Calculated properties

C6H9N5Pd [P-1], at 4 GPa by r2SCAN+D3(BJ) → a-axis lattice constant 6.141 Å, b 6.948 Å, lattice parameter c 8.499 Å, density 2.461 g/cm³, mean nearest-neighbour distance 1.141 Å, smallest first-neighbour distance of hydrogen 1.016 Å; vs expt.: C6H9N5Pd (P-1): a = 6.906, b = 7.371, c = 8.784 Å (150 K, X-ray diffraction, on the paper's own axes)
Mn6GaGe (manganese gallium germanide) [P4/mmm], under biaxial strain of -1% in the (100) plane by r²SCAN → electronic density of states near the Fermi level (within about 0.2 eV) 0.623 states/eV per atom, spin polarization around the Fermi energy -19.73 %, maximum site-projected spin moment 3.806 Bohr magnetons, energy relative to the unstrained structure 1.316 meV/atom, average in-plane normal stress (+ tensile, − compressive) -1.586 GPa
Co4AgRu5 [P4/mmm] by PET-OMat-S (machine-learned potential) → bulk modulus B0 209 GPa
ReFeRhGe (rhenium iron rhodium germanide) [F-43m] by HISS → net magnetic moment μ 1.02 μB/atom
intermetallic VIn4 [Im-3m] by DFT-LDA → cell volume per atom 23.6 Å³ per atom
Zn6Hg2S7Se [P3m1] by Stillinger-Weber (force field) → second-order elastic constant C44 22.39 GPa, Poisson's ratio (Hill) 0.354, longitudinal sound speed in the polycrystalline material 4.744 km s⁻¹, transverse elastic wave velocity in the polycrystal 2.255 km s⁻¹, Debye temperature ΘD from the average sound velocity 271.9 K
BiAs7Te12 [Pm] by HSE06+D3(BJ) → CBM effective mass 0.14 m₀
CuMoO4 (copper molybdenum oxide) [C2/c] by TASK → maximum site-projected spin moment 0.649 Bohr magnetons
Ga4Sb3As7 [R3] by MACE-MPA-0 (machine-learned potential) → lowest optical phonon frequency at Γ (imaginary shown as negative) 40.94 cm^-1
PtNi2Ge4 (platinum nickel germanide) [R-3m], under biaxial strain of +1.2% in the (0001) plane by r²SCAN → a-axis lattice constant 3.863 Å, lattice parameter c 25.24 Å, density 9.210 g/cm³, mean nearest-neighbour distance 2.460 Å, smallest first-neighbour distance of platinum 2.557 Å, maximum distance from Pt to its first-shell neighbors 2.603 Å
ZrGaCd2 [I4/mmm] by PET-OMAD-S (machine-learned potential) → bulk modulus B0 87 GPa
InSe, sheet, +0.8% uniaxial strain along a shortest lattice vector by r²SCAN → energy relative to the unstrained structure 0.350 meV/atom, uniaxial stress as force per unit width (positive for tension) 0.418 N/m
Ba2TaGeO6 [P4/mmm] by MACE-MPA-0 (machine-learned potential) → second-order elastic constant C44 73.28 GPa, Poisson's ratio (Hill) 0.249, longitudinal sound speed in the polycrystalline material 5.369 km s⁻¹, transverse elastic wave velocity in the polycrystal 3.105 km s⁻¹, Debye temperature ΘD from the average sound velocity 422.1 K
Ga4Cu4Pd4Ti2ZrHf [I-42m] by r²SCAN → formation enthalpy -0.51 eV atom⁻¹
NaCuZrS3 (sodium copper zirconium sulfide) [Cmcm] by GGA-PBEsol → formation enthalpy -1.26 eV atom⁻¹
Mg2Ge5ZnO8 [P4mm], 1.5 GPa by B3LYP → theoretical band-gap energy 1.81 eV